Computed values

* tetragonal Ag2CdGeS4 (I-42m): HSE06 calculated VBM–CBM gap 1.7 eV [lab value: Ag2CdGeS4 (Pna21): optical gap = 2.32 eV (at an unstated temperature, by diffuse reflectance spectroscopy)]
* monoclinic OsAsP (P2/m): HSE06 calculated VBM–CBM gap 1.1 eV
* tetragonal Ga4GeSb2S (I-42m): r2SCAN+rVV10 calculated VBM–CBM gap 0.4 eV
* orthorhombic bismuth tungsten oxide (Bi2WO6) (Aea2): HSE06 calculated VBM–CBM gap 3.5 eV
* orthorhombic strontium digermanide (SrGe2) (Pnma): DD-RSH-CAM with spin-orbit coupling calculated VBM–CBM gap 0.8 eV
* rhombohedral LiGdTe2 (R-3m): HSE06 calculated VBM–CBM gap 1.6 eV
* rhombohedral Bi2Te2Se (R-3m), start: r²SCAN: GW (G₀W₀@r2SCAN) calculated VBM–CBM gap 0.4 eV [lab value: band gap = 0.26 eV (tetradymite, rhombohedral, powder, 300 K, diffuse reflectance FT-IR)]
* tetragonal LiGaPo2 (I-42d): HSE06 calculated VBM–CBM gap 1.4 eV
* Li11TiAs5 (Cm): HSE06 calculated VBM–CBM gap 1.1 eV
* trigonal Pb2Bi2Se5 (P-3m1): HSE06 calculated VBM–CBM gap 0.9 eV
* cubic Y4PdCd (F-43m): r²SCAN calculated VBM–CBM gap 0.0 eV
* tetragonal BaTiN2 (P4/nmm): DD-r2SCANH with spin-orbit coupling calculated VBM–CBM gap 1.9 eV